How well do first-principles methods describe YbRe3O12 (P63/m)?

### Volume
| source | value | notes |
|---|---|---|
| r2SCAN meta-GGA | 16.33 Å³/atom | calculated |
| experiment | 16.42 Å³/atom | diffraction |